1. monoclinic CdMgS$_{4}$Zn$_{2}$ (Cm, #8): SevenNet-0+D3(BJ) (machine-learned potential) atomic volume 22 Å³/atom
2. orthorhombic Au$_{2}$K (Imma, #74): PET-OMAD-S (machine-learned potential) atomic volume 24 Å³/atom; vs experiment: Au2K (P63/mmc): volume 22.34 Å³/atom (diffraction)
3. In3AlN4 (R3m): LDA+SOC atomic volume 14 Å³/atom
4. rhombohedral ClLi$_{4}$N (R-3m, #166), (0001) in-plane biaxial strain of -1%: PBEsol atomic volume 12 Å³/atom